DFT results

Q: What does r2SCAN+rVV10 give for antiperovskite Ca3PbO [Pm-3m]?
A: The volume per atom is 22.6 Å³ per atom.
Measurements on it find a volume of 22.77 Å³/atom (diffraction).